With hybrid DFT (HSE06), we obtain for a 2D sheet of B4PN3 an ionization energy of 5.7 eV. With rev-vdW-DF2, we obtain for a 2D sheet of 2H-MoTe2 (2 layers thick) an ionization energy of 4.9 eV. Measurements on MoTe2 (P63/mmc) find an ionisation energy of 4.9 eV ((0001) face, photoemission). Calculations on a (010)-oriented ordered Si0.5Sn0.5 surface (space group Amm2) (d_slab = 10.7 Å, hydrogen termination) with r2SCAN+D3(BJ) yield an ionization energy of 4.3 eV. With DFT (LDA), we obtain for a (110)-oriented chalcopyrite AgGaS2 surface (4.0 Å thick film) an ionization energy of 6.5 eV. With DFT-PBE, we obtain for a (11-20)-oriented ordered Hg0.5Zn0.5Se surface (space group P3m1) (8.3 Å thick film) an ionization energy of 5.6 eV. With PBE+D3(BJ), we obtain for a (110)-oriented zincblende InP surface (12.5 Å thick film) an ionization energy of 5.0 eV. In the lab, the (110) surface of InP (F-43m) shows an ionisation energy of 5.85 eV ((110) face, photoemission). With DFT-PBEsol, we obtain for a (010)-oriented Cd3SeTe2 surface (space group Imm2) (6.7 Å thick film) an ionization energy of 5.4 eV. Calculations on a sheet of InTe with HSE06@PBE yield an ionization energy of 5.3 eV. Calculations on a (11-20)-oriented ordered Cd0.5Hg0.5S0.5Te0.5 surface (space group P3m1) (6.6 Å thick film) with DFT-PBEsol yield an ionization energy of 5.6 eV. With HSE06@PBE, we obtain for a (11-20)-oriented wurtzite Si0.5Ge0.5 surface (d_slab = 5.9 Å, hydrogen termination) an ionization energy of 5.5 eV. With DFT (LDA), we obtain for a (11-20)-oriented PbSnSeTe surface (space group R3m) (4.4 Å thick film) an ionization energy of 4.9 eV. Calculations on a (11-20)-oriented ordered Hg0.8Cd0.2Se0.2Te0.8 surface (space group R3m) (4.6 Å thick film) with DFT-PBEsol yield an ionization energy of 5.1 eV. Calculations on a 2D sheet of α-HgI2 (3 layers thick) with PBEsol+D3(BJ) yield an ionization energy of 6.0 eV. Calculations on a (010)-oriented In3PSb2 surface (space group Imm2) (13.4 Å thick film) with DFT (LDA) yield an ionization energy of 4.7 eV. With DFT-PBE, we obtain for the (11-20) surface of AlB3N4 (space group P3m1) (4.1 Å film) an ionization energy of 5.3 eV. With DFT (LDA), we obtain for a (11-20)-oriented ordered Mg0.5Zn0.5O surface (space group P3m1) (9.8 Å thick film) an ionization energy of 6.0 eV.